Computed values

BaCaCoF₆ (barium calcium cobalt fluoride) (space group P3̄1c) by r2SCAN+U -> bulk over shear modulus 3.05, longitudinal sound speed 4.74 km/s, transverse sound speed 2.27 km/s, mean sound speed 2.55 km/s, Debye temperature 294 K, minimum lattice thermal conductivity 0.78 W/(m K)
Cs₃PaSe₄ (cesium protactinium selenide) (space group Cmmm) by r2SCAN+rVV10 shifted to the HSE06 gap -> calculated onset above band gap 0.28 eV, onset of direct absorption at 10 per μm 2.89 eV, direct absorption at 589 nm 0.00 per μm, efficiency of an ideal solar cell 0.5 μm thick by direct absorption 11.4 %
Y₃Mg₃PtCuAu (space group P6̄) by r²SCAN -> electrons per atom (filled shells, Y 4d) 2.3, band centre from the Fermi level (filled shells, Y 4d) -2.05 eV, electrons per atom (filled shells, Pt 5d) 9.1, band centre from the Fermi level (filled shells, Pt 5d) -3.58 eV, electrons per atom (filled shells, Cu 3d) 9.8, band centre from the Fermi level (filled shells, Cu 3d) -3.14 eV
CsAgPSe₃ (space group P2₁/c) by HSE -> calculated band gap 2.41 eV [measured: band gap 2.55 eV (powder, 295 K, diffuse reflectance)]
Rb₂NaPdF₆ (rubidium sodium palladium fluoride) (space group I4/mmm) by r²SCAN -> field gradient Vzz (Rb) 1.41 ×10²¹ V/m², field gradient's asymmetry (Rb) 0.00, quadrupole coupling size (Rb) 4.55 MHz, highest NQR line (Rb) 2.28 MHz, field gradient Vzz (Na) -0.73 ×10²¹ V/m², field gradient's asymmetry (Na) 0.00
K₅AuO₂Se (space group P4/mmm) by r2SCAN+rVV10 -> energy above hull 0.0 meV/atom, cohesive energy 3.10 eV/atom, density 3.36 g/cm³, formation energy with spin-orbit coupling -1.226 eV/atom
MgP₆N₁₂H₄ (space group Cmce) by r²SCAN -> elastic constant (C44) 73.6 GPa, elastic constant (C55) 69.6 GPa, elastic constant (C66) 107 GPa
Pd-Cu compound Pd₇Cu₃ (space group C2/m) by r²SCAN -> interband ε2 (3 eV) 10, interband ε2 (5 eV) 5.6
Er₂ReB₆ (erbium rhenium boride) (space group Pbam) by r²SCAN -> colour CIELAB (L*) 70, colour CIELAB (a*) -1, colour CIELAB (b*) -1, colour CIELAB (C*) 1
Li₂FeBr₄ (lithium iron bromide) (space group Cmmm) by r2SCAN+U -> elastic constant (C44) 14.9 GPa, elastic constant (C55) 10.6 GPa, elastic constant (C66) 15.3 GPa
LiCuIn₂Se₄ (lithium copper indium selenide) (space group I4̄) by r2SCAN+rVV10 -> hole mass (in the ab plane) 0.99 m_e, hole mass (along c) 1.2 m_e
HgCdS₂ (mercury cadmium sulfide) (space group Pna2₁) by r2SCAN+rVV10 -> distance to the next valence band 0.00 eV
Rh-Zn-Al compound Rh₅ZnAl₄ (space group P4/mmm) by r²SCAN -> resistivity times mean free path along worst axis 25.9 ×10⁻¹⁶ Ω m²
KAgSn₂I₆ (potassium silver tin iodide) (space group R3), 119Sn Mössbauer spectrum by r2SCAN+rVV10 -> mean isomer shift against CaSnO3 or SnO2 3.91 mm/s
Ni3Cu3In2 (space group Pmmm) by r²SCAN -> reflectance (450 nm) 54 %, reflectance (550 nm) 56 %, reflectance (633 nm) 56 %, reflectance (650 nm) 57 %
Zr₄CuSnC₂ (zirconium copper tin carbide) (space group P6̄m2) by r²SCAN -> volume 17.0 Å³ per atom
MgGaO(BO3) (space group Pnma) by r²SCAN -> mean Bader charge (Mg) 1.77 e, mean Bader charge (Ga) 2.00 e, mean Bader charge (B) 2.41 e, mean Bader charge (O) -1.55 e
BaCo₂Si₂ (barium cobalt silicide) (space group I4/mmm) by r²SCAN -> reflectance (450 nm) 41 %, reflectance (550 nm) 38 %, reflectance (633 nm) 41 %, reflectance (650 nm) 45 %
NaCrTiS₄ (sodium chromium titanium sulfide) (space group Cm) by r²SCAN -> mean Bader charge (Na) 0.87 e, mean Bader charge (Cr) 1.40 e, mean Bader charge (Ti) 1.89 e, mean Bader charge (S) -1.04 e
YWN₃ (yttrium tungsten nitride) (space group Pmc2₁) by r²SCAN -> bulk over shear modulus 2.03, longitudinal sound speed 5.78 km/s, transverse sound speed 3.15 km/s, mean sound speed 3.52 km/s, Debye temperature 446 K, minimum lattice thermal conductivity 1.2 W/(m K)
LaSb₃Se₆ (space group P2₁/m) by r2SCAN+rVV10 -> elastic constant (C44) 10.8 GPa, elastic constant (C55) 6.6 GPa, elastic constant (C66) 24.6 GPa, elastic constant (C15) 3.6 GPa, elastic constant (C25) 2.0 GPa, elastic constant (C35) -4.2 GPa
PdIrSe₆ (palladium iridium selenide) (space group P1̄) by r2SCAN+rVV10 -> electrons per atom (filled shells, Pd 4d) 9.0, band centre from the valence band top (filled shells, Pd 4d) -2.76 eV, electrons per atom (filled shells, Ir 5d) 7.6, band centre from the valence band top (filled shells, Ir 5d) -3.23 eV, electrons per atom (filled shells, Se 4p) 4.2, band centre from the valence band top (filled shells, Se 4p) -3.63 eV
RhUS₃ (rhodium uranium sulfide) (space group Pnma) by r²SCAN -> formation energy -1.31 eV per atom
K-Ga compound KGa₃ (space group I4̄m2) by r2SCAN with spin–orbit coupling -> valence spin splitting 1 meV, conduction spin splitting 28 meV
Zr₃PtP (zirconium platinum phosphide) (space group Cmcm) by r²SCAN -> mean Bader charge (Zr) 1.48 e, mean Bader charge (Pt) -2.42 e, mean Bader charge (P) -2.01 e
La₂InTe (lanthanum indium telluride) (space group Pmmm) by r2SCAN+rVV10 -> states at the Fermi level per eV per atom of its element (La 5d) 0.73, states at the Fermi level per eV per atom of its element (La 4f) 0.085, states at the Fermi level per eV per atom of its element (In 5s) 0.010, states at the Fermi level per eV per atom of its element (In 5p) 0.97, states at the Fermi level per eV per atom of its element (Te 5s) 0.002, states at the Fermi level per eV per atom of its element (Te 5p) 0.052
Y-Mg-Al compound YMgAl₄ (space group Immm) by r²SCAN -> formation energy -0.28 eV per atom
NaCoNp₂S₄ (sodium cobalt neptunium sulfide) (space group Cmcm) by r²SCAN -> mean Bader charge (Na) 0.90 e, mean Bader charge (Co) 0.57 e, mean Bader charge (Np) 1.81 e, mean Bader charge (S) -1.27 e
Rb₂CuCl₄ (rubidium tetrachlorocuprate(II)) (space group Cmce) by r2SCAN+U+rVV10 -> mean Bader charge (Rb) 0.87 e, mean Bader charge (Cu) 1.01 e, mean Bader charge (Cl) -0.69 e
Li2WO4-IV (space group C2/c) by r²SCAN -> cohesive energy with spin-orbit coupling 5.57 eV/atom
Li4RaBi2 (space group R-3m) by r2SCAN+rVV10 -> calculated band gap 0.72 eV
Au-Zn-Al compound Au₅Zn₂Al₂ (space group C2/m) by r²SCAN -> quadrupole coupling size (Al) 2.24 MHz, highest NQR line (Al) 0.668 MHz